Calculated properties

| Compound | Space group | System | Functional | Remark | Result | lab value |
|---|---|---|---|---|---|---|
| HgCaBr2 | R-3m, No. 166 | (11-20) surface, 6.2 Å film | HSE | - | computed smallest direct gap 4.100 eV | - |
| La2Pd6Zn | P-3m1 | (10-10) surface, 9.9 Å film | rev-vdW-DF2 | - | electronic DOS in a window of about ±0.2 eV centered on the Fermi energy 0.374 states/eV per atom | - |
| PdAu4Al | Amm2 | - | EAM (force field) | - | bulk modulus K 149 GPa | - |
| zeta′-SnAu5 | - | In atom occupying a Sn lattice site, 1 in 4 | HSE | doubtful | substitution energy -0.35 eV | - |
| NiCo3O8 | R-3m, No. 166 | - | HSE | - | largest local magnetic moment (spin contribution) 1.067 Bohr magnetons | - |
| Nb2SnBaO8 | P-1, No. 2 | neutral O vacancy (site 1 of 3), 36-atom cell, from the pure elements | BLYP | doubtful: it includes the strain energy of another functional's geometry | E_f 3.60 eV | - |
| Al6Cu2Ni3Co | P4mm, No. 99 | Hg atom occupying an Al lattice site (site 2 of 6), 8.33% Hg | HLE17 | - | electronic DOS in a window of about ±0.4 eV centered on the Fermi energy 0.306 states/eV per atom; spin polarization near EF 0.86 %; net magnetic moment of the simulation cell (spin only) 1.311 Bohr magnetons; largest local magnetic moment (spin contribution) 0.717 Bohr magnetons | - |
| Mo2Sm2C3 | C2/m, No. 12 | - | HISS | - | net magnetic moment μ 1.51 μB per atom | - |
| Zn3AgBa2Sb4 | C222, No. 21 | Pb atom occupying a Sb lattice site (site 1 of 3), 1 in 12 | PET-OMAD-S (machine-learned potential) | doubtful | substitution energy 0.35 eV | - |
| Zn8Cu | I4/mmm, No. 139 | (110) surface, 11.4 Å film | rMS-RPBEl | doubtful | electronic DOS in a window of about ±0.2 eV centered on the Fermi energy 0.332 states/eV per atom | - |
| AuSrBa2 | P4/mmm, No. 123 | La atom occupying a Ba lattice site, 1 in 16 | HISS | - | electronic DOS in a window of about ±0.4 eV centered on the Fermi energy 0.884 states/eV per atom | - |
| Ti3GeO8 | P2, No. 3 | neutral O vacancy (site 2 of 4), 24-atom cell | GFN1-xTB (tight binding) | - | computed largest energy gap near the Fermi level 1.870 eV; computed energy gap between occupied and unoccupied states 1.870 eV | - |
| CoNbGe | Pnma, No. 62 | (100) surface, 9.4 Å film | DFT-LDA | doubtful: it includes the strain energy of another functional's geometry | surface energy per unit area 3.00 J m-2 | - |
| Pt3FeY2Ge4 | P-4m2, No. 115 | Pd atom occupying a Pt lattice site (4-fold site), 1 in 12 | r²SCAN | - | substitution energy 0.47 eV | - |
| cubic perovskite FeBaO3 | - | Sb atom occupying a Fe lattice site, 1 in 7 | GGA-PBEsol | - | electronic DOS in a window of about ±0.4 eV centered on the Fermi energy 0.221 states/eV per atom; spin polarization near EF -29.65 %; net magnetic moment of the simulation cell (spin only) 22.02 Bohr magnetons; largest local magnetic moment (spin contribution) 2.849 Bohr magnetons | - |
| CuRbC2 | P4_2/mmc, No. 131 | Sr atom occupying a Rb lattice site, 1 in 8 | HSE | - | computed largest energy gap near the Fermi level 2.910 eV; computed energy gap between occupied and unoccupied states 0.000 eV | - |
| SnGeBi2Se5 | Cm, No. 8 | (010) surface, 8.7 Å film | HSE | - | surface energy per unit area 0.20 J m-2 | - |
| Cd4HgSeTe4 | Cm | (010) surface, 9.1 Å film | HSE | - | electron affinity χ 3.81 eV | - |
| AlZn2PtY4 | R-3m, No. 166 | - | PET-MAD-S 1.6 (machine-learned potential) | - | mean atomic volume 22.3 Å³ per atom | - |
| Ti4P3 | I-43d, No. 220 | neutral native Ti interstitial, 28-atom cell | v2-sregTM | - | electronic DOS in a window of about ±0.4 eV centered on the Fermi energy 0.655 states/eV per atom | - |
| YPt4Ge | - | (001) film, about 14 Å thick (on the ordered crystal's own axes), with Lu for the outermost Y | GGA-PBEsol | - | WF 4.11 eV | - |
| Cu2MgSiS4 | I-42m, No. 121 | Ga atom occupying a Si lattice site, 1 in 4 | HSE | - | computed largest energy gap near the Fermi level 2.861 eV; computed energy gap between occupied and unoccupied states 0.000 eV | undoped Cu2MgSiS4 (Pmn21): band gap 3.2 eV (powder, UV/Vis/NIR diffuse reflectance) |
| InNbTa | I4mm, No. 107 | neutral In vacancy, 27-atom cell, from the pure elements | HSE | doubtful: it includes the strain energy of another functional's geometry | E_f 3.54 eV | - |
| delafossite CuYO2 | R-3m, No. 166 | H atom occupying an O lattice site, 1 in 14 | GGA-PBEsol | doubtful | net magnetic moment of the simulation cell (spin only) 0.323 Bohr magnetons; largest local magnetic moment (spin contribution) 0.007 Bohr magnetons | - |